Simulation summary

Zn5SeTe4 (space group Cm), V_{Te} (q = 0) center (site 2 of 4), simulation box of 30 atoms / DFT (r2SCAN) / theoretical width of the largest electronic gap close to EF 1.440 eV / theoretical gap between the highest occupied and lowest unoccupied levels 1.440 eV
RbMnO2 (space group P-1) / DD-r2SCANH (remark: not the ground state) / theoretical width of the largest electronic gap close to EF 4.214 eV / theoretical gap between the highest occupied and lowest unoccupied levels 4.214 eV / maximum atom-resolved spin moment 3.480 Bohr magnetons
Ga6AlP5As2 (space group P1) / hybrid DFT (HSE06) / theoretical width of the largest electronic gap close to EF 2.108 eV / theoretical gap between the highest occupied and lowest unoccupied levels 2.108 eV
MgLa2GeO6 (space group R-3) / DFT (r2SCAN) / theoretical width of the largest electronic gap close to EF 4.925 eV / theoretical gap between the highest occupied and lowest unoccupied levels 4.925 eV
Cd2Zn4S3Se3 (space group Pmm2) / optB88-vdW+U / theoretical width of the largest electronic gap close to EF 1.199 eV / theoretical gap between the highest occupied and lowest unoccupied levels 1.199 eV
NbTeBr3 (space group P2/c), Cu_{i} (q = 0) center, simulation box of 40 atoms / HSE06+D3(BJ) (remark: doubtful) / theoretical width of the largest electronic gap close to EF 0.933 eV / theoretical gap between the highest occupied and lowest unoccupied levels 0.933 eV
CaF2 (space group Fm-3m) / PBEsol0 / theoretical width of the largest electronic gap close to EF 10.20 eV / theoretical gap between the highest occupied and lowest unoccupied levels 10.20 eV [measured: band gap = 12.0 eV]
GaAlBN3 (space group P21), Zn substituting for B, 1 in 6 / r2SCAN+D3(BJ) / theoretical width of the largest electronic gap close to EF 3.911 eV / theoretical gap between the highest occupied and lowest unoccupied levels 0.000 eV
Pb3SnS4 (space group P-1), S_{Sn} (q = 0) center, simulation box of 32 atoms / DFT (r2SCAN) / theoretical width of the largest electronic gap close to EF 0.709 eV / theoretical gap between the highest occupied and lowest unoccupied levels 0.709 eV
NaH4AsO5 (space group P21/m), Sn substituting for As, 1 in 4 / DD-RSH-CAM (remark: doubtful) / theoretical width of the largest electronic gap close to EF 7.320 eV
Zn5S2Se3 (space group Cm), Ga_{Zn} center (site 3 of 3), 1-in-15 replacement / DFT (LDA) (remark: doubtful: the moment doesn't fit the electron count, so bands are partly filled on this k-mesh) / theoretical width of the largest electronic gap close to EF 0.986 eV / theoretical gap between the highest occupied and lowest unoccupied levels 0.000 eV [measured: ZnS0.4Se0.6 (alloy, F-43m): band gap = 2.83 eV (film, optical transmittance)]
In2SSe2, Te substituting for Se (site 1 of 2) in a sheet, 1 in 8 / DFT (r2SCAN) / theoretical width of the largest electronic gap close to EF 1.609 eV / theoretical gap between the highest occupied and lowest unoccupied levels 1.609 eV
Ga2S2Te (space group I41md), Fe_{Ga} center, 1-in-16 replacement / hybrid DFT (HSE06) / theoretical width of the largest electronic gap close to EF 1.797 eV / theoretical gap between the highest occupied and lowest unoccupied levels 1.797 eV / total magnetic moment per cell 5 Bohr magnetons / maximum atom-resolved spin moment 3.847 Bohr magnetons
Sr2InTaO6 (space group C2/m), Se_{O} center (3-fold site), 1-in-24 replacement / M05 / theoretical width of the largest electronic gap close to EF 5.404 eV / theoretical gap between the highest occupied and lowest unoccupied levels 5.404 eV [measured: undoped Sr2InTaO6 (P21/c): band gap = 3.84 eV (powder, diffuse reflectance)]
Li2SrAsH (space group Cmcm) / hybrid DFT (HSE06) / theoretical width of the largest electronic gap close to EF 1.851 eV / theoretical gap between the highest occupied and lowest unoccupied levels 1.851 eV
KNaTiF6 (space group P312) / HSE03 / theoretical width of the largest electronic gap close to EF 7.019 eV / theoretical gap between the highest occupied and lowest unoccupied levels 7.019 eV
LaY2In3Te6 (space group C2/m) / DFT (r2SCAN) / theoretical width of the largest electronic gap close to EF 0.397 eV / theoretical gap between the highest occupied and lowest unoccupied levels 0.397 eV
CdZn3S3Te (space group Cm), V_{Zn} (q = 0) center (site 1 of 3), simulation box of 32 atoms / DFT (PBEsol) / theoretical width of the largest electronic gap close to EF 0.841 eV / theoretical gap between the highest occupied and lowest unoccupied levels 0.000 eV
cassiterite (SnO2), Mg_{Sn} center, 1-in-8 replacement / hybrid DFT (HSE06) / theoretical width of the largest electronic gap close to EF 2.452 eV / theoretical gap between the highest occupied and lowest unoccupied levels 0.000 eV [measured: undoped SnO2 (P42/mnm): band gap = 3.5 eV (approximate)]
CsNbP2O8 (space group C2/m) / DD-PBE0 / theoretical width of the largest electronic gap close to EF 5.857 eV / theoretical gap between the highest occupied and lowest unoccupied levels 5.857 eV
Mg3Sc2SiO8 (space group Cm), V_{Mg} (q = 0) center (site 2 of 3), simulation box of 28 atoms / hybrid DFT (HSE06) / theoretical width of the largest electronic gap close to EF 3.423 eV / theoretical gap between the highest occupied and lowest unoccupied levels 1.744 eV / total magnetic moment per cell 2 Bohr magnetons / maximum atom-resolved spin moment 0.802 Bohr magnetons
SnGeTe2 (space group Fdd2) / DFT (r2SCAN) / theoretical width of the largest electronic gap close to EF 0.512 eV / theoretical gap between the highest occupied and lowest unoccupied levels 0.512 eV
Cs2MgFeC6N6 (space group Fm-3m), B_{C} center, 1-in-12 replacement / hybrid DFT (HSE06) / theoretical width of the largest electronic gap close to EF 2.627 eV / theoretical gap between the highest occupied and lowest unoccupied levels 2.066 eV / total magnetic moment per cell 1 Bohr magnetons / maximum atom-resolved spin moment 0.955 Bohr magnetons
RbKPdBr4 (space group Pmmm), Na_{Rb} center, 1-in-8 replacement / GAM / theoretical width of the largest electronic gap close to EF 1.082 eV / theoretical gap between the highest occupied and lowest unoccupied levels 1.082 eV
MgGaAlO4 (space group Cm), Zn substituting for Al (6-fold site), 1 in 8 / DD-PBE0 / theoretical width of the largest electronic gap close to EF 3.962 eV / theoretical gap between the highest occupied and lowest unoccupied levels 2.454 eV / total magnetic moment per cell 1 Bohr magnetons / maximum atom-resolved spin moment 0.305 Bohr magnetons
RbIO2F2 (space group Pca21) / TASK / theoretical width of the largest electronic gap close to EF 5.729 eV / theoretical gap between the highest occupied and lowest unoccupied levels 5.729 eV
Hf3ZrO8 (space group Pm), F_{O} center (site 2 of 8), 1-in-16 replacement / r2SCAN+rVV10 / theoretical width of the largest electronic gap close to EF 3.617 eV / theoretical gap between the highest occupied and lowest unoccupied levels 0.000 eV
MnGe2Cl6 (space group C2/m), V_{Cl} (q = 0) center (1-fold site), simulation box of 27 atoms / hybrid DFT (HSE06) (remark: doubtful: the moment doesn't fit the electron count, so bands are partly filled on this k-mesh) / theoretical width of the largest electronic gap close to EF 3.591 eV / theoretical gap between the highest occupied and lowest unoccupied levels 0.000 eV / total magnetic moment per cell 14.5 Bohr magnetons / maximum atom-resolved spin moment 4.564 Bohr magnetons
AgSbO3 (space group C2/m), As_{Sb} center, 1-in-6 replacement / LMBJ / theoretical width of the largest electronic gap close to EF 1.948 eV / theoretical gap between the highest occupied and lowest unoccupied levels 1.948 eV [measured: undoped AgSbO3 (phase not stated): band gap = 2.4 eV]
CsGaSe2 (space group C2/c), V_{Cs} (q = 0) center, simulation box of 32 atoms / DFT (LDA) / theoretical width of the largest electronic gap close to EF 2.228 eV / theoretical gap between the highest occupied and lowest unoccupied levels 0.000 eV
Ga2Al2P3As (space group C2), P_{As} (q = 0) center, simulation box of 32 atoms / r2SCAN-L / theoretical width of the largest electronic gap close to EF 1.722 eV / theoretical gap between the highest occupied and lowest unoccupied levels 1.722 eV
Sb2AsS2 (space group C2/m), Zn_{Sb} center (3-fold site), 1-in-12 replacement / hybrid DFT (HSE06) / theoretical width of the largest electronic gap close to EF 0.863 eV / theoretical gap between the highest occupied and lowest unoccupied levels 0.000 eV